Computed values

[LDA (VWN)] tetragonal Ru2Si2Y (I4/mmm, #139): density of states within about 0.2 eV of the Fermi level = 0.518 states/eV per atom
[LDA] beta-strontium cyanamide (R-3m, #166), -1.6% equibiaxial strain in (0001): mean electron effective mass = 0.55 electron masses
[PET-OMat-S (machine-learned potential)] orthorhombic Al3NP2 (Imm2, #44) (remark: without LO-TO splitting): highest zone-center phonon frequency = 639 cm⁻¹
[PBEsol] 3C-gallium phosphide: shear modulus (Hill average) = 52.69 GPa, Young's modulus (Hill average) = 130.9 GPa, elastic constant C11 = 134.0 GPa, elastic constant C12 = 59.79 GPa, elastic constant C44 = 66.65 GPa [observed: shear modulus 56.5 GPa, Young's modulus 140 GPa, C11 140.5 GPa (zinc blende, 300 K), C12 62.4 GPa, C44 70.33 GPa (single crystal, 300 K)]
[mBJ] cubic gallium arsenide: mean electron effective mass = 0.08 electron masses [observed: electron mass 0.067 m_e (zinc blende, 0 K)]
[PBEsol] orthorhombic osmium diboride, +2.4% equibiaxial strain in (010): volume = 9 Å³ per atom [observed: unstrained OsB2 (Pmmn): volume 9.18 Å³/atom (diffraction)]
[PET-OMat-S (machine-learned potential)] WC-type tantalum arsenide: volume = 18 Å³ per atom
[PBEsol] tetragonal ordered ZnTe0.5Se0.5 (P-4m2, #115): shear modulus (Hill average) = 25.18 GPa, Young's modulus (Hill average) = 65.62 GPa, highest zone-centre vibration of the computed cell = 195.9 cm⁻¹, energy of mixing from ZnSe and ZnTe in the F-43m structure = 22.82 meV/atom, Poisson's ratio (Hill average) = 0.303, longitudinal speed of sound in a polycrystal = 3.998 km/s
[GW (G0W0 from PBEsol)] wurtzite AlN (P63mc), -0.75% uniaxial strain along [11-20]: calculated smallest direct gap = 5.822 eV [observed: unstrained AlN (P63mc): band gap 6.1 eV (direct)]
[PBEsol] zinc-blende aluminum phosphide, under 8 GPa pressure: lattice constant a = 5.326 Å, density = 2.547 g/cm³, mean distance to the nearest neighbour = 2.306 Å, shortest distance from Al to its first shell of neighbours = 2.306 Å, longest distance from Al to its first shell of neighbours = 2.306 Å, change in volume = -7.543 % [observed: AlP (F-43m) at ambient pressure: a = 5.463 Å (298 K); AlP (zincblende, F-43m) at ambient pressure: density 2.401 g/cm³]
[PBEsol] TaMo3 (P4/mmm), on the lattice of WMo3: Drude plasma energy (mean over directions) = 8.059 eV, Drude plasma energy (in the basal plane) = 8.051 eV, Drude plasma energy (along c) = 8.074 eV, resistivity times mean free path, ρλ (mean over directions) = 6.931 10⁻¹⁶ Ω m², resistivity times mean free path, ρλ (in the basal plane) = 6.930 10⁻¹⁶ Ω m², resistivity times mean free path, ρλ (along c) = 6.934 10⁻¹⁶ Ω m²
[PBEsol] delta-AuSn (P63/mmc, #194), -1.6% equibiaxial strain in (11-20): strain normal to the (11-20) plane = 1.886 %
[r2SCAN] tetragonal TiW3 (P4/mmm, #123): density of states within about 0.2 eV of the Fermi level = 0.683 states/eV per atom, mean Fermi velocity = 5.916 10⁵ m/s, Drude plasma energy (mean over directions) = 6.957 eV, Drude plasma energy (in the basal plane) = 7.148 eV, Drude plasma energy (along c) = 6.559 eV, resistivity times mean free path, ρλ (mean over directions) = 7.167 10⁻¹⁶ Ω m²
[PET-OMAD-S (machine-learned potential)] NiAs-type palladium antimonide, +3% equibiaxial strain in (0001): volume = 21 Å³ per atom [observed: unstrained PdSb (P63/mmc): volume 20.10 Å³/atom (diffraction)]
[PBEsol] HfMoN2 (P-6m2) (remark: without LO-TO splitting): highest zone-center phonon frequency = 527 cm⁻¹
[PBEsol] rhombohedral CuMgO2 (R3m, #160): volume = 12 Å³ per atom
[r2SCAN] L12 Pt3Lu (Pm-3m): resistivity at 300 K = 16 μΩ cm
[LDA] hexagonal ordered Ti0.75Zr0.25N (P-6m2, #187) (remark: doubtful: it includes the strain energy of another functional's geometry): formation energy = -2.3 eV per atom
[PET-OMAD-S (machine-learned potential)] 4H-Ag (P63/mmc): bulk modulus = 113 GPa [observed: Ag (phase not stated): bulk modulus 107.7 GPa (100 K)]
[r2SCAN] rhombohedral Re2W3 (R-3m, #166): lowest optical phonon at the zone centre (negative if imaginary) = 122.7 cm⁻¹
[PET-OMAD-S (machine-learned potential)] trigonal Bi2CaMg2 (P-3m1, #164), under 1 GPa pressure: shear modulus (Hill average) = 25.77 GPa, Young's modulus (Hill average) = 63.80 GPa, elastic constant C11 = 77.94 GPa, elastic constant C12 = 28.77 GPa, elastic constant C13 = 22.61 GPa, elastic constant C33 = 64.08 GPa
[r2SCAN] hexagonal CNb2Si (P-6m2, #187): resistivity at 300 K = 62 μΩ cm
[PBE+D3(BJ)] HgF2 (Fm-3m), -2.4% uniaxial strain along [111], other dimensions held: calculated band gap = 1.3 eV
[PBEsol] tetragonal PTO (P4mm, #99): elastic constant C33 = 55.81 GPa, elastic constant C44 = 57.65 GPa, Poisson's ratio (Hill average) = 0.261, longitudinal speed of sound in a polycrystal = 4.322 km/s, transverse speed of sound in a polycrystal = 2.456 km/s, elastic Debye temperature = 350.0 K [observed: C33 105 GPa (single crystal, Brillouin scattering), C44 65.1 GPa (Brillouin scattering), Poisson's ratio 0.2 (tetragonal perovskite), Debye temperature 337 K (polycrystal, calorimetric, specific heat)]
[PBEsol] antifluorite Rb2Te (Fm-3m): calculated band gap = 1.9 eV [observed: Rb2Te (phase not stated): band gap 3.3 eV]
[r2SCAN] hexagonal SrZn5 (P6/mmm, #191): formation energy = -0.2 eV per atom
[rev-vdW-DF2] orthorhombic TaW2 (Fmmm, #69): density of states within about 0.2 eV of the Fermi level = 0.454 states/eV per atom, mean Fermi velocity = 7.647 10⁵ m/s
[PBEsol] trigonal AuCu2In (P3m1, #156): resistivity times mean free path, ρλ (in the basal plane) = 11.84 10⁻¹⁶ Ω m², resistivity times mean free path, ρλ (along c) = 11.50 10⁻¹⁶ Ω m², Poisson's ratio (Hill average) = 0.402, longitudinal speed of sound in a polycrystal = 3.623 km/s, transverse speed of sound in a polycrystal = 1.464 km/s, elastic Debye temperature = 197.1 K
[r2SCAN] ScAl2N3 (I-4m2) (remark: without LO-TO splitting): highest zone-center phonon frequency = 764 cm⁻¹
[PBEsol] rhombohedral zinc germanium nitride (R-3m, #166), -1.2% equibiaxial strain in (0001) (remark: without LO-TO splitting): highest zone-center phonon frequency = 643 cm⁻¹ [observed: unstrained ZnGeN2 (Pna21): highest zone-centre phonon 785.9 cm⁻¹ (single crystal, polarized micro-Raman)]
[rVV10] trigonal Ag2AuIn (P3m1, #156): density of states within about 0.2 eV of the Fermi level = 0.251 states/eV per atom
[PBEsol] cubic BaCl2 (Fm-3m) (remark: doubtful): mean electron effective mass = 0.89 electron masses